Simulation summary

Experimentally, NbO2 (I41/a) has a volume of 11.71 Å³/atom (diffraction). Within r2SCAN, α-NbO2 (I41/a) (no spin) is found to have an average volume per atom of 12 Å3/atom.
AlScTe₃ (#36) (no spin) was studied in r2SCAN+rVV10, where its average volume per atom equals 31 Å3/atom.
Bi₂O₄V (#139) was studied in r2SCAN+U+rVV10, where its average volume per atom equals 15 Å3/atom.
Ba₇Ir₅Ni₅O₃₀Rb₃ (#160) was studied in r2SCAN, where its average volume per atom equals 14 Å3/atom.
GeO₅Zn₃ (#4) was studied in r2SCAN, where its average volume per atom equals 13 Å3/atom.
B₃Ta₄ (#63) (no spin) was studied in r2SCAN, where its average volume per atom equals 12 Å3/atom.
Measurements on BaC3P3O9NH10 (P-1) find a volume of 10.11 Å³/atom (293 K, diffraction). Within r2SCAN, BaC₃P₃O₉NH₁₀ (#2) is found to have an average volume per atom of 10 Å3/atom.
Within r2SCAN+U, CoMg₂Se₃ (#44) is found to have an average volume per atom of 21 Å3/atom.
Within r2SCAN+rVV10, IrO₅P₂ (#1) is found to have an average volume per atom of 12 Å3/atom.
Within r2SCAN+U, CrCuLa₂O₆ (#2) is found to have an average volume per atom of 12 Å3/atom.
FeLa₂RhTe₆ (#12) was studied in r2SCAN+rVV10, where its average volume per atom equals 29 Å3/atom.
In experiments on NiO (Fm-3m), the volume is 9.11 Å³/atom (diffraction). Within r2SCAN+U, nickel monoxide (#194) is found to have an average volume per atom of 9 Å3/atom.